Computed values

Task: estimate the HSE06 hybrid DFT result for In6Al2O in Fm-3m.
Answer: calculated band-gap energy 0.00 eV

Task: estimate the DFT (PBEsol) result for Ta2Ag9Ni in P4/mmm (lattice parameters set to Ta2Pt9Ni values).
Answer: elastic stiffness c13 224.6 GPa, elastic stiffness c33 239.6 GPa, elastic stiffness c44 75.66 GPa and VRH Poisson's ratio 0.435

Q: What does DFT-LDA give for CsCl-type CsBr in Pm-3m (under biaxial strain of -0.8% in the (110) plane)?
A: The harmonic average of the effective mass of holes over crystal directions is 0.875 m0, the E_strain is 0.613 meV atom⁻¹ and the mean in-plane normal stress in the tension-positive convention is -0.356 GPa.

Q: What does HSE06 hybrid DFT give for In2GaAlN4 in Amm2 (-0.5% axial strain in the [100] direction)?
A: The d_max from Ga to its first coordination shell is 1.977 Å and the mean transverse strain ε_trans is 0.135 %.

Q: What does HSE06 hybrid DFT give for In2Ga2PSb3 in P3m1 (under biaxial strain of -2.4% in the (0001) plane)?
A: The volume is 28.6 Å³/atom.

Q: What does HSE06 hybrid DFT give for Be2Pb2SSe3 in P3m1?
A: The mass density is 5.828 g/cc, the average nearest-neighbor distance is 2.442 Å, the a is 3.815 Å, the c-axis length is 15.85 Å and the average of the 4 shortest interatomic distances from the Be site is 2.284 Å.

Q: What does r2SCAN meta-GGA give for Nb3WPt8 in Immm?
A: The electronic DOS in a window of about ±0.4 eV centered on the Fermi energy is 0.448 states/eV per atom.

Task: estimate the PET-MAD-S 1.6 (machine-learned potential) result for Zr3ZnIn2 in P4/mmm.
Answer: enthalpy of formation -0.38 eV atom⁻¹

Q: What does HSE06 hybrid DFT give for Cd8SeTe7 in Pmm2 (lattice parameters set to Hg8SeTe7 values)?
A: The calculated band-gap energy is 1.39 eV.

Q: What does DFT (PBEsol) give for Mn2Nb2Cr3Ru in Pmmm (remark: doubtful)?
A: The volume is 13.3 Å³/atom.

Q: What does r2SCAN meta-GGA give for SrCuTeO6 in P-31c (under biaxial strain of +0.8% in the (0001) plane)?
A: The electronic DOS in a window of about ±0.4 eV centered on the Fermi energy is 0.491 states/eV per atom, the E_strain is 1.117 meV atom⁻¹ and the mean in-plane normal stress in the tension-positive convention is 1.913 GPa.

Q: What does r2SCAN meta-GGA give for Cd2Mg4S5Se in P3m1?
A: The volume is 24.1 Å³/atom.

Q: What does DFT (PBEsol) give for TiGe in Cmmm?
A: The enthalpy of formation is -0.54 eV atom⁻¹.

Task: estimate the DFT (PBEsol) result for Fe14AlSn in Cmmm ((010)-plane biaxial strain: +2%, cell clamped out of plane).
Answer: magnetic moment per atom 1.94 Bohr magnetons per atom

Q: What does HSE06 hybrid DFT give for Ta3Ti3WIr5 in Cmm2 (P = 5 GPa)?
A: The calculated band-gap energy is 0.00 eV.

Q: What does WC give for Sr2Mg5Si3 in P4mm?
A: The electronic DOS in a window of about ±0.2 eV centered on the Fermi energy is 0.279 states/eV per atom.

Task: estimate the DFT (PBEsol) result for Li2Si3O7 in Pbcm (-0.8% axial strain in the [100] direction) (remark: doubtful).
Answer: harmonic average of the effective mass of holes over crystal directions 4.649 m0

Q: What does r2SCAN meta-GGA give for MnZn4Sn in R3m (remark: doubtful)?
A: The magnetic moment per atom is 0.00 Bohr magnetons per atom.

Task: estimate the DFT (PBEsol) result for Ca4AgSnN2 in Amm2 (+2.4% axial strain in the [001] direction).
Answer: volume 20.9 Å³/atom

Task: estimate the HSE06+D3 result for C8H2Cl4O4 in C2/m (P = 4.5 GPa).
Answer: d_max from Cl to its first coordination shell 1.688 Å and ΔV/V -21.28 %

Q: What does PET-OMAD-S (machine-learned potential) give for Pb5S2Se2Te in C2/m?
A: The bulk elastic modulus is 48 GPa.

Task: estimate the HSE06 hybrid DFT result for Ruddlesden-Popper Ba2ZrO4 (uniaxial ε_[001] = +3%, ε_⊥ = 0).
Answer: average nearest-neighbor distance 2.292 Å, minimum distance from O to its nearest neighbors 2.093 Å and d_max from O to its first coordination shell 2.135 Å

Task: estimate the DFT (PBEsol) result for ZrSiO4 in Pmmm (remark: without LO-TO splitting).
Answer: ω_max(Γ) 922 1/cm
Experimentally, ZrSiO4 (zircon, tetragonal, I41/amd) has a highest zone-centre phonon of 1008 cm⁻¹ (Raman spectroscopy).

Task: estimate the r2SCAN+D3(BJ) result for W2SnS5Te in Cm.
Answer: harmonic average of the effective mass of holes over crystal directions 0.526 m0